Computed values

Formula; Symmetry; Case; Functional; Remark; Result; experimental value
thallium arsenic selenide; R3m; -; BLYP; it relaxed far from the starting structure; heat of formation -0.36 eV atom⁻¹; -
MgAgAs-type ErPdSb; -; -; PBE; -; K0 91 GPa; -
zircon (ZrSiO4); -; -; HSE06; -; heat of formation -3.29 eV atom⁻¹; formation enthalpy = -3.5125 eV/atom (zircon)
AlLa; Cmcm; -; vdW-DF2; -; average volume per atom 28.3 Å³ per atom; -
Heusler Co2MnSi; Fm-3m; -; HSEsol; -; net magnetization 1.26 μB/atom; saturation moment per atom = 1.27 μB (full-Heusler, bulk)
wurtzite AlN; P63mc; on the r2SCAN structure; r2SCAN with independent particles and HSE06's gap, at 589 nm; -; "index of refraction (n) 2.03; birefringence 0.0404"; refractive index = 2.15 (at 413.3 nm)
Bi6Cu3S10I; Pnma; -; r2SCAN, corrected for spin-orbit coupling; -; heat of formation -0.30 eV atom⁻¹; -
B3NO10Pb3; Pnma; -; RPBE; it relaxed far from the starting structure; heat of formation -1.50 eV atom⁻¹; -
diamond-cubic germanium; Fd-3m; r²SCAN-relaxed geometry; G0W0@r2SCAN; -; calculated Eg 0.90 eV; -
InPS4; I-4; -; PBE+D3; -; heat of formation -0.39 eV atom⁻¹; -
CoPt3; Pm-3m; -; optB86b-vdW; -; "local spin moment on Co 1.98 Bohr magnetons; local spin moment on Pt 0.32 Bohr magnetons"; ordered moment = 1.64 μB (Cu3Au type, for Co, atomically ordered), ordered moment = 0.26 μB (L1_2 ordered, for Pt, bulk, chemically ordered, polarized neutron scattering)
strontium bismuth niobate; Cmc2_1; -; HSE06; -; average volume per atom 14.0 Å³ per atom; volume = 13.53 Å³/atom (diffraction)
rock-salt barium sulphide; -; -; BLYP; -; "isotropic shear modulus 23.3 GPa; E_iso 58.1 GPa; aggregate Poisson's ratio 0.244; elastic modulus C11 78.7 GPa; elastic modulus C12 17.4 GPa; elastic modulus C13 17.4 GPa"; -
cubic perovskite potassium trifluorozincate; -; -; PBE0; -; "isotropic shear modulus 37.6 GPa; E_iso 97.1 GPa; aggregate Poisson's ratio 0.293; elastic modulus C11 132 GPa; elastic modulus C12 51.3 GPa; elastic modulus C13 51.3 GPa"; shear modulus = 39.2 GPa (Voigt average of measured elastic constants), Poisson's ratio = 0.289 (perovskite, 295 K, Hill average of measured single-crystal constants, ultrasonic pulse), C11 = 134.5 GPa, C12 = 52.7 GPa
spinel iron chromium sulfide; Fd-3m; -; vdW-DF2; -; "local spin moment on Fe 3.06 Bohr magnetons; local spin moment on Cr 2.65 Bohr magnetons"; ordered moment = 4.2 μB (for Fe, at 4.2 K, by neutron diffraction, on a powder), ordered moment = 2.64 μB (cubic spinel, for Cr, 4 K, neutron powder diffraction)
AsCNb2 MAX phase; -; -; PBE0; without LO-TO splitting; ω_max(Γ) 632 cm⁻¹; -
α-iron tetraphosphide; -; -; BEEF-vdW; -; heat of formation -0.33 eV atom⁻¹; -
B2 AuSc; -; -; PBE0; -; average volume per atom 19.5 Å³ per atom; volume = 19.14 Å³/atom (diffraction)
vacancy-ordered double perovskite cesium hexaiodotellurate; -; -; rVV10; -; average volume per atom 44.8 Å³ per atom; -
La3LuSe6; Pnnm; -; r2SCAN; -; calculated Eg 0.79 eV; band gap = 1.26 eV (powder, diffuse reflectance)
cubic Laves phase Cr2Nb; -; -; LAK; -; heat of formation 0.23 eV atom⁻¹; formation enthalpy = -5 kcal/mol (298 K)
chalcopyrite ZnGeP2; I-42d; -; PBE+D3; the highest polar mode's; ωTO(Γ) 392 cm⁻¹; -
N8Si5Sr2; Pmn2_1; -; LDA; -; "length of lattice vector a 5.658 angstrom; unit-cell edge length b 6.777 angstrom; c-axis lattice parameter 9.269 angstrom"; -
half-Heusler yttrium platinum antimonide; -; -; rVV10; -; length of lattice vector a 6.681 angstrom; a = 6.532 Å (powder)